First-principles data

Q: What does MS1 give for the (110) surface of MgSc2Fe (P4/mmm) (4.4 Å film)?
A: The electronic density of states near the Fermi level (within about 0.2 eV) is 1.079 states/eV per atom, the spin polarisation in the vicinity of the Fermi level is -17.39 % and the largest atomic spin magnetic moment is 2.271 Bohr magnetons.

Task: estimate the WC result for the (010) surface of Ag1 La1 S1 Sr1 Te2 (No. 63) (14.4 Å film).
Answer: E_vac − E_CBM 2.3 eV

Q: What does DFT-PBEsol give for LaFeO3 perovskite (No. 62)?
A: The electronic density of states near the Fermi level (within about 0.4 eV) is 0.545 states/eV per atom, the spin polarisation in the vicinity of the Fermi level is -64.20 % and the largest atomic spin magnetic moment is 2.450 Bohr magnetons.
Measurements on it find an ordered moment of 4.6 μB (orthorhombic perovskite, for Fe).

Task: estimate the r²SCANh result for Cs2 F6 Ge1 (No. 225).
Answer: theoretical widest band gap in the vicinity of the Fermi level 8.363 eV and theoretical occupied-unoccupied gap 8.363 eV

Q: What does r²SCAN+D3(BJ)-ATM give for Ba2 La1 O3 Ru1 S3 (No. 42)?
A: The largest atomic spin magnetic moment is 1.600 Bohr magnetons.

Task: estimate the DFT-PBEsol result for the (11-20) surface of silver tin antimonide (AgSn2Sb) (No. 166) (4.2 Å film).
Answer: theoretical band-gap energy 0.0 eV

Q: What does DFT (r2SCAN) give for the point defect H_i^× in As2 C2 Hf3 V1 (No. 156) (32-atom cell)?
A: The largest atomic shift in the host crystal is 0.137 Å.

Q: What does DFT (r2SCAN) give for the (11-20) surface of θ-TaN (8.8 Å film)?
A: The electronic density of states near the Fermi level (within about 0.2 eV) is 0.488 states/eV per atom.

Task: estimate the DFT (r2SCAN) result for the point defect V_P^× (site 1 of 2) in Ba1 Cd1 O7 P2 (No. 2) (44-atom cell, from the pure elements).
Answer: energy of formation 11.3 eV

Task: estimate the BEEF-vdW result for the point defect Au_Ir in RuIr intermetallic (No. 141) (1 in 16).
Answer: electronic density of states near the Fermi level (within about 0.4 eV) 1.061 states/eV per atom

Q: What does DFT (r2SCAN) give for As1 P2 Pd3 Sr2 (No. 71)?
A: The electronic density of states near the Fermi level (within about 0.4 eV) is 0.362 states/eV per atom.

Q: What does DFT (r2SCAN) give for the point defect Hf_Sc^× in ScHf4In5 intermetallic (No. 123) (40-atom cell)?
A: The avg. 1NN radial relaxation around the defect (+ outward, − inward) is -0.003 Å and the largest atomic shift in the host crystal is 0.018 Å.

Q: What does hybrid DFT (HSE06) give for the (100) surface of La5IrGa2 (Pbam) (19.8 Å film)?
A: The electronic density of states near the Fermi level (within about 0.2 eV) is 0.758 states/eV per atom.

Task: estimate the optB88-vdW result for the point defect Sc_Hf (6-fold site) in Hf5IrGa2 intermetallic (No. 69) (1 in 20).
Answer: electronic density of states near the Fermi level (within about 0.4 eV) 1.016 states/eV per atom

Q: What does WC give for Ag2MnGeS4 (I-4)?
A: The largest atomic spin magnetic moment is 4.272 Bohr magnetons.

Task: estimate the DFT-PBEsol result for the point defect Sn_Sb (next to 4 Ga and 2 Sb) in indium gallium antimonide (In2Ga3Sb5) (No. 22) (1 in 15).
Answer: substitutional energy 0.0 eV